Simulation summary

* Na1 O6 Sc1 Ti2 [R3]: DFT-PBEsol C33 210.4 GPa, C44 55.02 GPa, polycrystalline Poisson's ratio ν (Hill average) 0.302, longitudinal wave speed c_L in a polycrystal 7.810 km/s, speed of sound (shear waves, polycrystal) 4.157 km/s, θ_D from the mean sound velocity 624.7 K
* Al1 Nb8 [I4/mmm], in the unit cell of Nb₈In: DFT-PBEsol C33 220.9 GPa, C44 39.09 GPa, polycrystalline Poisson's ratio ν (Hill average) 0.409
* As1 Ga3 N2 [R32]: r2SCAN+rVV10 C33 19.07 GPa, C44 0.77 GPa, polycrystalline Poisson's ratio ν (Hill average) 0.318
* Ca2 S3 Y1 [P3̄m1]: DFT (LDA) C33 132.2 GPa, C44 69.17 GPa, polycrystalline Poisson's ratio ν (Hill average) 0.227, longitudinal wave speed c_L in a polycrystal 6.552 km/s, speed of sound (shear waves, polycrystal) 3.892 km/s, θ_D from the mean sound velocity 465.8 K
* Ag4 Cu1 Zn4 [I4/mmm]: DFT-PBEsol C33 127.6 GPa, C44 53.23 GPa, polycrystalline Poisson's ratio ν (Hill average) 0.409, longitudinal wave speed c_L in a polycrystal 3.961 km/s, speed of sound (shear waves, polycrystal) 1.556 km/s, θ_D from the mean sound velocity 214.0 K
* Sb4 Sc5 Se1 [I4/m]: DFT (r2SCAN) C33 167.6 GPa, C44 32.83 GPa, polycrystalline Poisson's ratio ν (Hill average) 0.244, longitudinal wave speed c_L in a polycrystal 4.971 km/s, speed of sound (shear waves, polycrystal) 2.892 km/s, θ_D from the mean sound velocity 329.2 K
* At6 K2 Te1 [I4/m]: DFT-PBEsol C33 25.02 GPa, C44 3.18 GPa, polycrystalline Poisson's ratio ν (Hill average) 0.356, longitudinal wave speed c_L in a polycrystal 1.845 km/s, speed of sound (shear waves, polycrystal) 0.873 km/s, θ_D from the mean sound velocity 83.39 K
* Ca1 In4 Nb2 [I4/mmm]: DFT-PBEsol C33 161.3 GPa, C44 57.42 GPa, polycrystalline Poisson's ratio ν (Hill average) 0.267, longitudinal wave speed c_L in a polycrystal 4.669 km/s, speed of sound (shear waves, polycrystal) 2.633 km/s, θ_D from the mean sound velocity 312.8 K
* MgZrCuRh [P-42m]: DFT (r2SCAN) C33 166.7 GPa, C44 47.17 GPa, polycrystalline Poisson's ratio ν (Hill average) 0.344, longitudinal wave speed c_L in a polycrystal 4.986 km/s, speed of sound (shear waves, polycrystal) 2.432 km/s, θ_D from the mean sound velocity 320.3 K
* P2 Y3 [R3̄m]: DFT-PBEsol C33 111.9 GPa, C44 11.06 GPa, polycrystalline Poisson's ratio ν (Hill average) 0.335, longitudinal wave speed c_L in a polycrystal 4.634 km/s, speed of sound (shear waves, polycrystal) 2.308 km/s, θ_D from the mean sound velocity 262.6 K
* As2 Ni1 Zr2 [P6₃/mmc]: DFT-PBEsol C33 176.4 GPa, C44 102.2 GPa, polycrystalline Poisson's ratio ν (Hill average) 0.284, longitudinal wave speed c_L in a polycrystal 5.770 km/s, speed of sound (shear waves, polycrystal) 3.169 km/s, θ_D from the mean sound velocity 408.6 K
* LiZn2AlSe4 [I-4]: DFT-PBEsol C33 73.24 GPa, C44 29.91 GPa, polycrystalline Poisson's ratio ν (Hill average) 0.310, longitudinal wave speed c_L in a polycrystal 4.321 km/s, speed of sound (shear waves, polycrystal) 2.268 km/s, θ_D from the mean sound velocity 267.8 K
* ZrCr2AlC2 [P63/mmc], on the lattice of TiCr2AlC2: DFT (r2SCAN) C33 356.8 GPa, C44 175.3 GPa, polycrystalline Poisson's ratio ν (Hill average) 0.245, longitudinal wave speed c_L in a polycrystal 8.287 km/s, speed of sound (shear waves, polycrystal) 4.814 km/s, θ_D from the mean sound velocity 709.2 K
* Mg4PdCu2 [R-3m]: hybrid DFT (HSE06) C33 95.21 GPa, C44 33.24 GPa, polycrystalline Poisson's ratio ν (Hill average) 0.288, longitudinal wave speed c_L in a polycrystal 4.718 km/s, speed of sound (shear waves, polycrystal) 2.572 km/s, θ_D from the mean sound velocity 328.1 K
* TiTaAl [P63/mmc]: DFT (r2SCAN) C33 328.1 GPa, C44 77.80 GPa, polycrystalline Poisson's ratio ν (Hill average) 0.249, longitudinal wave speed c_L in a polycrystal 5.738 km/s, speed of sound (shear waves, polycrystal) 3.315 km/s, θ_D from the mean sound velocity 429.7 K
* AuGaS2 [P42/m], on the lattice of AuAlS2: DFT (r2SCAN) C33 70.36 GPa, C44 6.88 GPa, polycrystalline Poisson's ratio ν (Hill average) 0.279, longitudinal wave speed c_L in a polycrystal 2.221 km/s, speed of sound (shear waves, polycrystal) 1.229 km/s, θ_D from the mean sound velocity 136.3 K
* Pd1 Zr1 [P4/nmm], in the unit cell of NbPd: DFT (r2SCAN) C33 311.1 GPa, C44 91.65 GPa, polycrystalline Poisson's ratio ν (Hill average) 0.365
* Br3 Ca1 In1 [R3m]: hybrid DFT (HSE06) C33 23.07 GPa, C44 11.29 GPa, polycrystalline Poisson's ratio ν (Hill average) 0.292, longitudinal wave speed c_L in a polycrystal 2.836 km/s, speed of sound (shear waves, polycrystal) 1.536 km/s, θ_D from the mean sound velocity 151.6 K
* SiGe7 [P-4m2]: DFT-PBEsol C33 121.3 GPa, C44 61.80 GPa, polycrystalline Poisson's ratio ν (Hill average) 0.216, theoretical Vickers hardness (H_v, empirical model) 7.614 GPa, longitudinal wave speed c_L in a polycrystal 5.314 km/s, speed of sound (shear waves, polycrystal) 3.197 km/s
* Sr5PbSe6 [P-31m], on the lattice of Sr5PbTe6: DFT (r2SCAN) C33 60.69 GPa, C44 10.41 GPa, polycrystalline Poisson's ratio ν (Hill average) 0.152, longitudinal wave speed c_L in a polycrystal 3.035 km/s, speed of sound (shear waves, polycrystal) 1.944 km/s, θ_D from the mean sound velocity 189.4 K
* Pt3Cu2 [R-3m]: DFT (r2SCAN) C33 323.0 GPa, C44 41.22 GPa, polycrystalline Poisson's ratio ν (Hill average) 0.358, longitudinal wave speed c_L in a polycrystal 4.354 km/s, speed of sound (shear waves, polycrystal) 2.046 km/s, θ_D from the mean sound velocity 284.6 K
* La4Al2O [I4/mmm]: DFT-PBEsol C33 70.95 GPa, C44 2.69 GPa, polycrystalline Poisson's ratio ν (Hill average) 0.391, longitudinal wave speed c_L in a polycrystal 3.698 km/s, speed of sound (shear waves, polycrystal) 1.567 km/s, θ_D from the mean sound velocity 175.1 K
* Ca1 Pb2 S3 [P3̄m1], in the unit cell of CaSn₂S₃: HISS C33 110.2 GPa, C44 57.05 GPa, polycrystalline Poisson's ratio ν (Hill average) 0.274, longitudinal wave speed c_L in a polycrystal 4.466 km/s, speed of sound (shear waves, polycrystal) 2.491 km/s, θ_D from the mean sound velocity 284.9 K
* Pd1 Sb3 Ta2 [P4̄m2], in the unit cell of Hf₂PdSb₃: DFT (r2SCAN) C33 170.3 GPa, C44 41.03 GPa, polycrystalline Poisson's ratio ν (Hill average) 0.291, longitudinal wave speed c_L in a polycrystal 3.854 km/s, speed of sound (shear waves, polycrystal) 2.091 km/s, θ_D from the mean sound velocity 247.7 K
* Ba2 O1 Te1 [P4/nmm]: DFT-PBEsol C33 75.68 GPa, C44 10.37 GPa, polycrystalline Poisson's ratio ν (Hill average) 0.314, longitudinal wave speed c_L in a polycrystal 3.316 km/s, speed of sound (shear waves, polycrystal) 1.728 km/s, θ_D from the mean sound velocity 183.4 K [experiment: Debye temperature 158 K (calorimetric, T^3 term of heat capacity)]
* Cu1 F6 Ta1 [P4₂/mcm]: DFT-PBEsol C33 65.84 GPa, C44 4.49 GPa, polycrystalline Poisson's ratio ν (Hill average) 0.425, longitudinal wave speed c_L in a polycrystal 3.192 km/s, speed of sound (shear waves, polycrystal) 1.154 km/s, θ_D from the mean sound velocity 167.7 K
* Sc4InGaN2 [P-6m2]: DFT-PBEsol C33 218.2 GPa, C44 70.13 GPa, polycrystalline Poisson's ratio ν (Hill average) 0.223, longitudinal wave speed c_L in a polycrystal 6.501 km/s, speed of sound (shear waves, polycrystal) 3.884 km/s, θ_D from the mean sound velocity 507.2 K
* Fe2 Pd1 Ti3 [P4/mmm]: SG4 C33 296.6 GPa, C44 67.63 GPa, polycrystalline Poisson's ratio ν (Hill average) 0.323, longitudinal wave speed c_L in a polycrystal 6.268 km/s, speed of sound (shear waves, polycrystal) 3.208 km/s, θ_D from the mean sound velocity 450.9 K
* Nb6 Pt7 [R3̄m]: DFT (r2SCAN) C33 432.5 GPa, C44 40.30 GPa, polycrystalline Poisson's ratio ν (Hill average) 0.345, longitudinal wave speed c_L in a polycrystal 4.934 km/s, speed of sound (shear waves, polycrystal) 2.401 km/s, θ_D from the mean sound velocity 314.5 K
* Ga5 Ni2 Ru1 Ti2 [P4/mmm]: DFT-PBEsol C33 201.3 GPa, C44 103.4 GPa, polycrystalline Poisson's ratio ν (Hill average) 0.303, longitudinal wave speed c_L in a polycrystal 5.496 km/s, speed of sound (shear waves, polycrystal) 2.924 km/s, θ_D from the mean sound velocity 407.8 K
* Mg1 S1 Se1 Sr1 [R3m]: DFT-PBEsol C33 102.6 GPa, C44 37.39 GPa, polycrystalline Poisson's ratio ν (Hill average) 0.267, longitudinal wave speed c_L in a polycrystal 5.039 km/s, speed of sound (shear waves, polycrystal) 2.840 km/s, θ_D from the mean sound velocity 329.6 K
* ScTiSnN [P-3m1]: DFT (r2SCAN) C33 261.1 GPa, C44 83.58 GPa, polycrystalline Poisson's ratio ν (Hill average) 0.233, longitudinal wave speed c_L in a polycrystal 6.395 km/s, speed of sound (shear waves, polycrystal) 3.772 km/s, θ_D from the mean sound velocity 497.4 K